At the GGA-PBE level, CeCuZnP2 in P3m1, trigonal shows a unit cell dimension a of 4.017 angstrom and a unit-cell parameter c of 6.679 angstrom.
At the GGA-PBEsol level, a substitutional S impurity at the Br site in YBi2O4Br in P4/mmm, tetragonal (1/4 substitution) (remark: doubtful: the moment doesn't fit the electron count, so bands are partly filled on this k-mesh) shows a cell spin magnetic moment of 0.836 μ_B and a max. atomic spin moment ms of 0.379 μ_B.
At the r²SCAN level, a substitutional N impurity at the O site (next to 2 Si and 1 Ti) in TiGeSi2O8 in Immm, orthorhombic (1/24 substitution) (remark: doubtful) shows a max. atomic spin moment ms of 0.591 μ_B.
At the MACE-MPA-0+D3(BJ) (machine-learned potential) level, a neutral As vacancy in LiBeAs in P4/nmm (48-atom cell, from the pure elements) shows an energy of formation of 2.87 eV.
According to HSE, Cs2NaScF6 in Fm-3m has a calculated VBM–CBM gap of 9.60 eV.
According to GGA-PBEsol, corundum-type In2O3 in R-3c, rhombohedral has a calculated minimum direct band gap of 1.190 eV. Experiment gives In2O3 (Ia-3) a band gap of 2.95 eV (ceramic, diffuse reflectance).
According to LDA, Ga substituting for Cd in spinel CdAl2O4 in Fd-3m (1 in 8) (remark: doubtful: it includes the strain energy of another functional's geometry) has a substitutional energy of -0.26 eV.
According to GGA-PBE, an isolated sheet of VCrBr5Cl has a net magnetization of 0.62 Bohr magnetons per atom.
At the r²SCAN+D3(BJ) level, Mg substituting for In (next to 1 In and 3 S) in In2Ga2STe3 in P3m1 (12.5% Mg) (remark: doubtful: the moment doesn't fit the electron count, so bands are partly filled on this k-mesh) shows a cell spin magnetic moment of 0.557 μ_B and a max. atomic spin moment ms of 0.035 μ_B.
At the SevenNet-0 (machine-learned potential) level, a (110) slab of TaRuNiAl in P4mm, tetragonal (6.4 Å slab) shows a γ_surf of 1.65 J/m2.
According to GGA-PBE, a neutral missing O atom (next to 1 Ti and 1 Zr) in Pb2ZrTiO6 in Amm2, orthorhombic (30-atom supercell, elemental reference states) has an energy of formation of 4.74 eV.
According to HSE06@PBE, an isolated sheet of ZrSSe in P3m1, trigonal (3-layer-thick film) (remark: doubtful: differences from other cells or methods may come from unequal k-meshes, smearings or other settings) has a calculated VBM–CBM gap of 1.32 eV. In experiments on ZrSSe (P-3m1), the band gap is 1.46 eV (single crystal, n-type, approximate).
According to GGA-PBE, a (11-20) slab of AlB2P2As in P3m1, trigonal (7.0 Å slab) has an ionization potential (IP) of 5.25 eV.
At the GGA-PBE level, neutral Si on the Ge site in ordered Si0.5Ge0.25Sn0.25 in P-4m2, tetragonal (32-atom supercell, elemental reference states) shows an energy of formation of 0.01 eV.
According to PBE+D3, the (0001) surface of InGaO3 in R-3 (4.7 Å film) (remark: doubtful: it includes the strain energy of another functional's geometry) has a γ_surf of 1.39 J/m2.
At the GGA-PBE level, Sc2InAl2N5 in Cm, monoclinic shows a volume of 10.7 Å3/atom.